LAK predicts that In2HgS4 (Fd-3m, cubic) (on the r2SCAN structure) has a theoretical band gap of 1.4 eV. Experiment gives In2HgS4 (Fd-3m) a band gap of 2.0 eV (spinel).

r²SCAN's gap plus its shift to 300 K, by r²SCAN's harmonic phonons, and in part a learned potential's expansion of a structure that it relaxed and DFT didn't gives BaPdI4O12 (P1, triclinic) (on the r2SCAN structure) a theoretical band gap of 1.2 eV. As measured, it has a band gap of 1.97 eV (UV-vis diffuse reflectance).